DFT results

AM05 gives Sc$_3$AlN$_4$ (R-3m, rhombohedral) ((0001) plane strained biaxially by +2%, remaining dimensions unchanged) (remark: doubtful: the gap is so narrow that the bands may be crossed or inverted) a theoretical minimum direct energy gap of 1.450 eV.
HSEsol gives CaAu2Se2 (P-3m1) (remark: doubtful: the k-points may have missed a band edge, or a crossing of bands) a theoretical minimum direct energy gap of 0.201 eV.
HSE06 gives IrPS (P213) (+3.6% uniaxial strain along [001], other dimensions held) a theoretical minimum direct energy gap of 3.043 eV, a strain energy of 26.78 meV atom⁻¹ and a stress along the uniaxial loading direction (positive for tension) of 15.24 GPa.
GLLB-SC gives Ba$_2$SeTe (P4/mmm, tetragonal) a theoretical minimum direct energy gap of 3.510 eV.
MS1 gives CsRbBi$_2$S$_4$ (C2, monoclinic) (applied [100]–[010] shear of +1.2%) a theoretical minimum direct energy gap of 2.276 eV.
r2SCAN+D3(BJ)-ATM predicts that K2LaTlI6 (R3) has a theoretical minimum direct energy gap of 3.327 eV.
Experiment gives CuBiW2O8 (P1) a smallest direct gap of 1.91 eV (powder, UV-visible absorption). HSE06 gives CuBiW$_2$O$_8$ (P1, triclinic) a theoretical minimum direct energy gap of 2.373 eV.
HSE06 gives BeZn3S4 (P-43m) (+1.6% uniaxial strain along [001]) a theoretical minimum direct energy gap of 3.966 eV.
WC gives BaY2O4 (Fd-3m) a theoretical minimum direct energy gap of 3.725 eV.
r2SCAN predicts that Pb4SSe3 (R-3m) has a theoretical minimum direct energy gap of 0.665 eV.
mBJ predicts that Ba$_2$GaVO$_6$ (Fm-3m, cubic) has a theoretical minimum direct energy gap of 2.198 eV.
HSE12 gives Sc$_2$Se$_2$Te (Immm, orthorhombic) (biaxial ε$_∥$ = +1.5%, (100) plane) a theoretical minimum direct energy gap of 2.398 eV.
mTASK predicts that HfZrO$_4$ (Cmmm, orthorhombic) (at 6 GPa) has a theoretical minimum direct energy gap of 5.367 eV.
HSE06 gives Cs$_4$AuHCl$_2$ (P2/m, monoclinic) (ε = +1.5% along [010], all other strain components zero) a theoretical minimum direct energy gap of 3.321 eV, a strain energy of 0.500 meV atom⁻¹ and a stress along the uniaxial loading direction (positive for tension) of 0.241 GPa.
r2SCAN predicts that SrInS$_2$Cl (C2/m, monoclinic) has a theoretical minimum direct energy gap of 2.297 eV.
When SiC (cubic, F-43m) at ambient pressure is measured, the smallest direct gap is 6.0 eV (300 K). TASK gives 4H-SiC (P6$_3$mc, hexagonal) (at 2.5 GPa) a theoretical minimum direct energy gap of 4.203 eV.